Calculated properties

calcite-type VBO3 (R-3c) (on the r2SCAN+U structure) was studied in HSE06 hybrid DFT, where its calculated band gap equals 2.85 eV. RuGa2 (Fddd) was studied in r²SCAN-L, where its calculated band gap equals 0.21 eV. When RuGa2 (Fddd) is measured, the optical gap is 0.85 eV (298 K). Within r²SCANh, orthorhombic Li2CdGeS4 (Pmn21) is found to have a calculated band gap of 3.49 eV. Experimentally, it has an optical gap of 3.1 eV (at an unstated temperature, by diffuse reflectance). Within QSGW, tetragonal Tl2CdSnSe4 (I-42m) (structure from r2SCAN with the rVV10 vdW correction) is found to have a calculated band gap of 1.91 eV. In the lab, Tl2CdSnSe4 (I-42m) shows a band gap of 1.39 eV (optical). Within HSE06 hybrid DFT, rhombohedral indium hydroxide (R-3) is found to have a calculated band gap of 4.64 eV. Measurements on In(OH)3 (cubic, Im-3) find a band gap of 4.99 eV (powder, UV-vis diffuse reflectance). Within optB88-vdW, orthorhombic copper(I) thiocyanate (Pbca) is found to have a calculated band gap of 2.32 eV. Experimentally, CuSCN (β) has an optical gap of 3.6 eV (p-type, excess CNS, diffuse reflectance). double perovskite barium magnesium tungstate (based on the r2SCAN crystal structure) was studied in TASK, where its calculated band gap equals 3.82 eV. Within B3LYP, orthorhombic Rb4Ge(P2Se6)2 (Pca21) (structure from r2SCAN with the rVV10 vdW correction) (remark: it relaxed far from the starting structure) is found to have a calculated band gap of 2.55 eV. In experiments on Rb4Ge(P2Se6)2 (orthorhombic), the band gap is 2.0 eV. Within B3LYP, orthorhombic vanadium(III) oxychloride (Pmmn) (cell and atomic positions from r²SCAN+U+rVV10) is found to have a calculated band gap of 3.16 eV. Experiment gives VOCl (Pmmn) a band gap of 2.0 eV. Within HSE06+D3, bytízite (Cu3SbSe3) is found to have a calculated band gap of 1.36 eV. As measured, it has an optical gap of 0.95 eV (roughly, from a Tauc plot for an indirect gap, at room temperature, by optical absorption, on a powder). Within revPBE, rhombohedral perovskite lanthanum aluminate is found to have a calculated band gap of 4.08 eV. In experiments on it, the band gap is 5.6 eV (perovskite). monoclinic nickel phosphorus trisulfide (C2/m) was studied in revTPSS (remark: it relaxed far from the starting structure), where its calculated band gap equals 1.15 eV. Experimentally, NiPS3 (C2/m) has an optical gap of 1.6 eV (monoclinic). cubic lanthanum hexaboride (Pm-3m) was studied in SCAN, where its calculated band gap equals 0.00 eV. Within B3LYP, orthorhombic CsGdCdSe3 (Cmcm) is found to have a calculated band gap of 3.29 eV. When it is measured, the band gap is 2.54 eV (single crystal, (001) face). Within B3LYP, orthorhombic NaBaP3O9 (P212121) is found to have a calculated band gap of 7.51 eV. tetragonal lanthanum copper oxytelluride (P4/nmm) was studied in optB88-vdW, where its calculated band gap equals 1.26 eV. Measurements on it find a band gap of 2.31 eV (P4/nmm, 298 K, bulk). Within B3LYP, zinc-blende GaP (F-43m) is found to have a calculated band gap of 2.58 eV. Experiment gives it a band gap of 2.25 eV (zincblende, indirect). Within r²SCAN0, monoclinic Na6Si3OS8 (P21/c) is found to have a calculated band gap of 5.68 eV. In experiments on Na6Si3OS8 (monoclinic), the band gap is 3.57 eV. defect chalcopyrite mercury gallium selenide (structure from r2SCAN with the rVV10 vdW correction) was studied in DD-RSH-CAM with spin-orbit coupling, where its calculated band gap equals 2.11 eV. When it is measured, the band gap is 1.95 eV (defect chalcopyrite, 298 K). orthorhombic cesium hydroxide (Cmc21) was studied in SCAN, where its calculated band gap equals 4.46 eV. vacancy-ordered double perovskite Cs2TeBr6 (Fm-3m) was studied in revTPSS, where its calculated band gap equals 2.24 eV. In experiments on it, the optical gap is 2.68 eV (powder, UV-visible absorption). Within r²SCANh, pyrite-type ruthenium disulfide (based on the r2SCAN crystal structure) is found to have a calculated band gap of 1.53 eV. Experimentally, it has a band gap of 1.4 eV. Within LC-ωPBE, Pb3Bi(PO4)3 (Cc) (on the r2SCAN structure) is found to have a calculated band gap of 10.24 eV. monoclinic K3CdB5O10 (P21/c) (based on the r2SCAN crystal structure) was studied in GLLB-SC, where its calculated band gap equals 7.31 eV. honeycomb sodium iridate was studied in PBE0, where its calculated band gap equals 1.84 eV. In the lab, it shows a band gap of 0.42 eV (Mott gap, approximate). Within LC-ωPBE, monoclinic Tl2BiP2S7 (C2/c) (structure from r2SCAN with the rVV10 vdW correction) is found to have a calculated band gap of 7.28 eV. tetragonal TlInSe2 (I4/mcm) (on the r2SCAN+rVV10 structure) was studied in LC-ωPBE, where its calculated band gap equals 5.05 eV. Measurements on it find a band gap of 1.2 eV (indirect). Within vdW-DF3-opt2, B1 iron(II) oxide is found to have a calculated band gap of 0.00 eV. Within vdW-DF2, Cs3Cu2I5 (Pnma) is found to have a calculated band gap of 2.10 eV. In experiments on it, the optical gap is 4.25 eV (as the lowest-energy peak, at 10 K, by photoluminescence excitation spectroscopy, on a single crystal). Within SCAN, double perovskite Cs2TlAgBr6 is found to have a calculated band gap of 0.00 eV. Experimentally, it has a band gap of 0.95 eV (double perovskite, direct, parity-forbidden transition). BaHgSe2 (Pmc21) (on the r2SCAN+rVV10 structure) was studied in CAM-B3LYP, where its calculated band gap equals 3.93 eV. As measured, it has a band gap of 1.56 eV (optical diffuse reflectance spectroscopy). Within r²SCANh, Rh2O3 (R-3c) (on the r2SCAN structure) is found to have a calculated band gap of 2.00 eV. Measurements on Rh2O3 (R-3c) find a band gap of 1.4 eV (I).